Computed values

Compound	Space group	Case	Functional	Remark	Formation enthalpy [eV per atom]	experimental value
CoNiSi	Pnma	-	PBE	-	-0.44	-
LuAlO3	Imma	-	PBE	doubtful: it includes the strain energy of another functional's geometry	-3.17	-
ordered LiCl0.6Br0.4	R-3m	-	LDA	-	-1.94	-
SnSb2Te4	R-3m	-	TPSS	doubtful: it includes the strain energy of another functional's geometry	-0.18	formation enthalpy -143.6 kJ/mol (powder, 298 K, EMF of concentration cells)
polar orthorhombic ZrO2	-	-	LDA	-	-3.88	ZrO2 (monoclinic, P21/c): formation enthalpy -3.74 eV/atom (298 K)
Hf2ZrSe5Te	Cm	2D form, 1L	LDA	doubtful: it includes the strain energy of another functional's geometry	-1.21	-
Ga3NPAs	Cm	-	PBEsol	-	-0.30	-
InGaAl4P6	P3m1	-	PET-OMat-S+D3(BJ) (machine-learned potential)	-	-0.47	-
ZnAl2P2I2	Fmm2	-	PBE+D3(BJ)	-	-0.40	-
ordered Mg0.2Cd0.8Se	I-4m2	-	MACE-MPA-0 (machine-learned potential)	-	-0.76	-
ordered ZrGe0.5Si0.5O4	Imm2	-	MACE-MPA-0 (machine-learned potential)	-	-2.75	-
YLuS3	R32	-	PBE	-	-2.04	-
ordered SrZr0.5Ti0.5O3	P4mm	-	RPBE	doubtful: it includes the strain energy of another functional's geometry	-2.99	-
VCr5Si2	P-4m2	-	SevenNet-0 (machine-learned potential)	-	-0.47	-
ordered In0.25Al0.75Sb	Pmm2	-	PBE	-	-0.15	-
TaNbN	P3m1	-	PET-MAD-S 1.6 (machine-learned potential)	-	-0.94	-